With rev-vdW-DF2, we obtain for a sheet of ordered Sn0.5Ge0.5S0.25Se0.75 (Pm) (1 monolayer) a formation energy from the elements of -0.32 eV atom⁻¹.
With r2SCAN, we obtain for TiMo3CN3 (P3m1) a formation energy from the elements of -0.68 eV atom⁻¹.
With PBEsol, we obtain for a sheet of ordered Ta0.5Nb0.5SSe (Cm) (1 monolayer) (remark: doubtful: it includes the strain energy of another functional's geometry) a formation energy from the elements of -0.98 eV atom⁻¹.
With SCAN, we obtain for ordered In0.5Ga0.5Se0.5Te0.5 (R3m) (remark: doubtful: it includes the strain energy of another functional's geometry) a formation energy from the elements of -0.49 eV atom⁻¹.
Calculations on ordered W0.75Mo0.25Se0.25S1.25Te0.5 (Pm) with PBE+D3(BJ) yield a formation energy from the elements of -0.68 eV atom⁻¹.
With PBEsol, we obtain for ordered Sn0.5Ge0.5 (P6_3mc) a formation energy from the elements of 0.04 eV atom⁻¹.
Calculations on ordered Hf0.5Zr0.5Si (P2_1/m) with PET-MAD-S 1.6 (machine-learned potential) yield a formation energy from the elements of -0.92 eV atom⁻¹.
With r2SCAN+rVV10, we obtain for VMoN2 (P-3m1) (remark: doubtful: it includes the strain energy of another functional's geometry) a formation energy from the elements of -0.99 eV atom⁻¹.
Calculations on Ta2NbGe6 (C222) with PET-OMAD-S (machine-learned potential) yield a formation energy from the elements of -0.37 eV atom⁻¹.
Calculations on a sheet of MnBi2Te4 (R-3m) (1 monolayer) with PBE+D3(BJ) yield a formation energy from the elements of -0.14 eV atom⁻¹.
Calculations on ordered Ga1.5Al1.5AsN2 (Cm) with PBEsol yield a formation energy from the elements of -0.67 eV atom⁻¹.
Calculations on a sheet of 3R-ZnIn2S4 (1 monolayer) with LDA (remark: doubtful: it includes the strain energy of another functional's geometry) yield a formation energy from the elements of -0.63 eV atom⁻¹.
With PET-MAD-S 1.6+D3(BJ) (machine-learned potential), we obtain for ordered In0.5Al0.5As0.5P0.5 (Pmn2_1) a formation energy from the elements of -0.50 eV atom⁻¹.
With r2SCAN+rVV10, we obtain for WReS2TeSe (Pm) (remark: doubtful: it includes the strain energy of another functional's geometry) a formation energy from the elements of -0.40 eV atom⁻¹.
With r2SCAN+rVV10, we obtain for CdI2-type SnSe2 (remark: doubtful: it includes the strain energy of another functional's geometry) a formation energy from the elements of -0.43 eV atom⁻¹. Experimentally, it has a formation enthalpy of -120 kJ/mol (298 K, thermochemical tables).
With PBE, we obtain for HgLiTe (Pnma) a formation energy from the elements of -0.50 eV atom⁻¹.
With MACE-MPA-0 (machine-learned potential), we obtain for ordered Mg0.5Zn0.5O (P3m1) a formation energy from the elements of -2.17 eV atom⁻¹.
With PBEsol, we obtain for PdNiSi2 (Pmn2_1) a formation energy from the elements of -0.56 eV atom⁻¹.
Calculations on NbMoB4 (Immm) with PBEsol yield a formation energy from the elements of -0.57 eV atom⁻¹.
Calculations on ordered Cd0.25Mg0.5Zn0.25S0.75Se0.25 (Cm) with r2SCAN yield a formation energy from the elements of -1.22 eV atom⁻¹.
With PBEsol, we obtain for Ag3LiS2 (Ibam) a formation energy from the elements of -0.36 eV atom⁻¹.
With PBE+D3(BJ), we obtain for TlGaS2 (P3m1) a formation energy from the elements of -0.40 eV atom⁻¹.
With PET-OMAD-S (machine-learned potential), we obtain for GeBiSbSe4 (R3m) (remark: doubtful: it includes the strain energy of another functional's geometry) a formation energy from the elements of -0.27 eV atom⁻¹.
Calculations on Ti2NbN3 (I4/mmm) with LDA yield a formation energy from the elements of -1.87 eV atom⁻¹.
Calculations on Y3Ga2InN6 (Cm) with PBEsol yield a formation energy from the elements of -0.90 eV atom⁻¹.
Calculations on B4N2AsP (P1) with PBE+D3(BJ) (remark: doubtful: it relaxed to a cell whose proportions differ from the given one's by over 8%) yield a formation energy from the elements of -0.24 eV atom⁻¹.
With PBEsol, we obtain for ordered Sn0.2Si0.3Ge0.5 (C2) a formation energy from the elements of 0.04 eV atom⁻¹.
Calculations on Bi2Sb2Se3Te3 (Cm) with r2SCAN+D4 (remark: doubtful: it includes the strain energy of another functional's geometry) yield a formation energy from the elements of -0.25 eV atom⁻¹.
Calculations on SrNi2As2 (I4/mmm) with PBE yield a formation energy from the elements of -0.67 eV atom⁻¹.
Calculations on Ni2PAs (P-6m2) with LDA yield a formation energy from the elements of -0.37 eV atom⁻¹.
Calculations on ordered PbHf0.25Zr0.25Ti0.5O3 (I4mm) with SevenNet-l3i5 (machine-learned potential) yield a formation energy from the elements of -2.41 eV atom⁻¹.
With PBE, we obtain for a sheet of TaPt3S8 a formation energy from the elements of -0.45 eV atom⁻¹.